Simulation summary

formula & space group & method & result & measured \\
\hline
Li2MgFeF6 & P1 & r²SCAN+U shifted to the HSE06 gap & refractive index at long wavelengths 1.44; electronic permittivity 2.06; refractive index at 589 nm 1.44; birefringence at long wavelengths 0.003; birefringence at 589 nm 0.003; Abbe number 92 & - \\
NaNpSe2 & R-3m, No. 166 & r²SCAN+rVV10 shifted to the HSE06 gap & refractive index at long wavelengths 2.59; electronic permittivity 6.73; refractive index at 589 nm 2.87; birefringence at long wavelengths 0.570; birefringence at 589 nm 1.046; onset of direct absorption at 1 per μm 1.56 eV & - \\
Cs2LiAsS4 & Fddd, No. 70 & r²SCAN+rVV10 shifted to the HSE06 gap & refractive index at long wavelengths 1.95; electronic permittivity 3.80; refractive index at 589 nm 2.01; birefringence at long wavelengths 0.035; birefringence at 589 nm 0.036; Abbe number 21 & - \\
C5H4N2O7U & P2_1/c, No. 14 & r²SCAN+rVV10 shifted to the HSE06 gap & refractive index at long wavelengths 1.81; electronic permittivity 3.28; refractive index at 589 nm 1.85; birefringence at long wavelengths 0.234; birefringence at 589 nm 0.261; Abbe number 28 & - \\
C14H10F3NO & P-1, No. 2 & r²SCAN+rVV10 shifted to the HSE06 gap & refractive index at long wavelengths 1.80; electronic permittivity 3.23; refractive index at 589 nm 1.86; birefringence at long wavelengths 0.388; birefringence at 589 nm 0.461; Abbe number 17 & - \\
C9H4MnN2O4 & P2_1/c, No. 14 & r²SCAN+rVV10 shifted to the HSE06 gap & refractive index at long wavelengths 1.84; electronic permittivity 3.38; refractive index at 589 nm 1.89; birefringence at long wavelengths 0.333; birefringence at 589 nm 0.381; Abbe number 23 & - \\
Na6SrI8 & Fm-3m, No. 225 & r²SCAN+rVV10 shifted to the HSE06 gap & refractive index at long wavelengths 1.86; electronic permittivity 3.46; refractive index at 589 nm 1.91; Abbe number 25; onset of direct absorption at 1 per μm 4.80 eV; calculated onset above band gap 0.02 eV & - \\
CsFeAsF6 & C2, No. 5 & r²SCAN+U shifted to the HSE06 gap & refractive index at long wavelengths 1.53; electronic permittivity 2.34; refractive index at 589 nm 1.55; birefringence at long wavelengths 0.073; birefringence at 589 nm 0.079; Abbe number 43 & - \\
LaAlS3 & P21/c & r²SCAN shifted to the HSE06 gap & refractive index at long wavelengths 2.40; electronic permittivity 5.78; refractive index at 589 nm 2.54; birefringence at long wavelengths 0.081; birefringence at 589 nm 0.086; onset of direct absorption at 1 per μm 2.96 eV & - \\
Rb2CuI2Cl2 & Cmce, No. 64 & r²SCAN+rVV10 shifted to the HSE06 gap & refractive index at long wavelengths 1.98; electronic permittivity 3.92; refractive index at 589 nm 2.08; birefringence at long wavelengths 0.271; birefringence at 589 nm 0.469; onset of direct absorption at 1 per μm 1.97 eV & - \\
enstatite (magnesium metasilicate) & - & r²SCAN shifted to the HSE06 gap & refractive index at long wavelengths 1.62; electronic permittivity 2.64; refractive index at 589 nm 1.64; birefringence at long wavelengths 0.003; birefringence at 589 nm 0.003; Abbe number 82 & refractive index 1.659 (enstatite, at 589 nm, mean index), electronic permittivity 2.66 (along c, 60 K, polarised infrared reflectance), size of the birefringence 0.009 (enstatite, single crystal, at 589 nm, natural gem mineral) \\
ThPoO & P4/nmm, No. 129 & r²SCAN+rVV10 shifted to the HSE06 gap & refractive index at long wavelengths 3.07; electronic permittivity 9.41; refractive index at 589 nm 3.46; birefringence at long wavelengths 0.361; birefringence at 589 nm 0.413; onset of direct absorption at 1 per μm 1.33 eV & - \\
AgTeO4 & Pca2_1, No. 29 & r²SCAN shifted to the HSE06 gap & refractive index at long wavelengths 2.60; electronic permittivity 6.77; refractive index at 589 nm 4.08; birefringence at long wavelengths 0.325; birefringence at 589 nm 1.533; onset of direct absorption at 1 per μm 1.91 eV & - \\
KAl2VO6 & C2/c, No. 15 & r²SCAN shifted to the HSE06 gap & refractive index at long wavelengths 1.77; electronic permittivity 3.15; refractive index at 589 nm 1.81; birefringence at long wavelengths 0.024; birefringence at 589 nm 0.026; Abbe number 29 & - \\
NaGaH3BP2O10 & C2/c, No. 15 & r²SCAN shifted to the HSE06 gap & refractive index at long wavelengths 1.60; electronic permittivity 2.56; refractive index at 589 nm 1.61; birefringence at long wavelengths 0.047; birefringence at 589 nm 0.048; Abbe number 89 & - \\
tristrontium silicate & P4/ncc, No. 130 & r²SCAN shifted to the HSE06 gap & refractive index at long wavelengths 1.76; electronic permittivity 3.10; refractive index at 589 nm 1.78; birefringence at long wavelengths 0.005; birefringence at 589 nm 0.005; Abbe number 54 & refractive index 1.785 (at 589 nm, least principal value) \\
KLiZnO2 & C2/m, No. 12 & r²SCAN shifted to the HSE06 gap & refractive index at long wavelengths 1.75; electronic permittivity 3.06; refractive index at 589 nm 1.78; birefringence at long wavelengths 0.026; birefringence at 589 nm 0.033; Abbe number 31 & - \\
Li2CeCoF8 & Cmmm, No. 65 & r²SCAN+U shifted to the HSE06 gap & refractive index at long wavelengths 1.60; electronic permittivity 2.56; refractive index at 589 nm 1.70; birefringence at long wavelengths 0.162; birefringence at 589 nm 0.356; onset of direct absorption at 1 per μm 2.30 eV & - \\
Sr3La2PuN6 & C2/m, No. 12 & r²SCAN shifted to the HSE06 gap & refractive index at long wavelengths 2.75; electronic permittivity 7.54; refractive index at 589 nm 2.95; birefringence at long wavelengths 0.235; birefringence at 589 nm 0.416; onset of direct absorption at 1 per μm 1.56 eV & - \\
La2MgTcO6 & C2/m, No. 12 & r²SCAN shifted to the HSE06 gap & refractive index at long wavelengths 2.15; electronic permittivity 4.62; refractive index at 589 nm 2.21; birefringence at long wavelengths 0.050; birefringence at 589 nm 0.055; Abbe number 26 & - \\
Ba2CaBi2 & Ibam, No. 72 & r²SCAN shifted to the HSE06 gap with spin–orbit coupling & refractive index at long wavelengths 3.04; electronic permittivity 9.23; refractive index at 589 nm 3.61; birefringence at long wavelengths 0.144; birefringence at 589 nm 0.781; onset of direct absorption at 1 per μm 0.91 eV & - \\
Ag2ZrTeO6 & Fm-3m, No. 225 & r²SCAN shifted to the HSE06 gap & refractive index at long wavelengths 2.06; electronic permittivity 4.23; refractive index at 589 nm 2.10; Abbe number 34; onset of direct absorption at 1 per μm 4.60 eV; calculated onset above band gap 1.21 eV & - \\
Cm2CF2 & P-3m1, No. 164 & r²SCAN shifted to the HSE06 gap & refractive index at long wavelengths 2.70; electronic permittivity 7.28; refractive index at 589 nm 3.35; birefringence at long wavelengths 0.276; birefringence at 589 nm 0.674; onset of direct absorption at 1 per μm 1.75 eV & - \\
sodium thioantimonate & I-43m, No. 217 & r²SCAN shifted to the HSE06 gap & refractive index at long wavelengths 2.15; electronic permittivity 4.63; refractive index at 589 nm 2.26; Abbe number 14; onset of direct absorption at 1 per μm 3.60 eV; calculated onset above band gap 0.49 eV & - \\
C18H15NO6 & P-1, No. 2 & r²SCAN+rVV10 shifted to the HSE06 gap & refractive index at long wavelengths 1.72; electronic permittivity 2.96; refractive index at 589 nm 1.76; birefringence at long wavelengths 0.240; birefringence at 589 nm 0.272; Abbe number 28 & - \\
Tl2CuMnBr5 & Cmc2_1, No. 36 & r²SCAN+U+rVV10 shifted to the HSE06 gap & refractive index at long wavelengths 2.09; electronic permittivity 4.39; refractive index at 589 nm 2.17; birefringence at long wavelengths 0.034; birefringence at 589 nm 0.041; Abbe number 21 & - \\
silver dimolybdate & C2/m, No. 12 & r²SCAN shifted to the HSE06 gap & refractive index at long wavelengths 2.16; electronic permittivity 4.66; refractive index at 589 nm 2.27; birefringence at long wavelengths 0.236; birefringence at 589 nm 0.282; Abbe number 12 & - \\
KBeCmF6 & P2_1/m, No. 11 & r²SCAN shifted to the HSE06 gap & refractive index at long wavelengths 1.47; electronic permittivity 2.15; refractive index at 589 nm 1.47; birefringence at long wavelengths 0.012; birefringence at 589 nm 0.013; Abbe number 110 & - \\
wurtsalt ZnZrN2 & - & r²SCAN shifted to the HSE06 gap & refractive index at long wavelengths 2.67; electronic permittivity 7.12; refractive index at 589 nm 2.82; birefringence at long wavelengths 0.186; birefringence at 589 nm 0.219; Abbe number 15 & - \\
gillespite I (BaFeSi4O10) & - & r²SCAN+U shifted to the HSE06 gap & refractive index at long wavelengths 1.62; electronic permittivity 2.61; refractive index at 589 nm 1.63; birefringence at long wavelengths 0.016; birefringence at 589 nm 0.019; Abbe number 54 & refractive index 1.619 (gillespite, at 589 nm, along c), size of the birefringence 0.002 (gillespite, single crystal, at 589 nm) \\
Cu2PtBr5 & P1, No. 1 & r²SCAN+rVV10 shifted to the HSE06 gap & refractive index at long wavelengths 3.70; electronic permittivity 13.7; refractive index at 589 nm 2.10; birefringence at long wavelengths 2.530; birefringence at 589 nm 1.911; onset of direct absorption at 1 per μm 0.96 eV & - \\
BaHgSbH & P3m1, No. 156 & r²SCAN+rVV10 shifted to the HSE06 gap & refractive index at long wavelengths 3.74; electronic permittivity 14.0; refractive index at 589 nm 3.63; birefringence at long wavelengths 1.013; birefringence at 589 nm 0.134; onset of direct absorption at 1 per μm 0.55 eV & - \\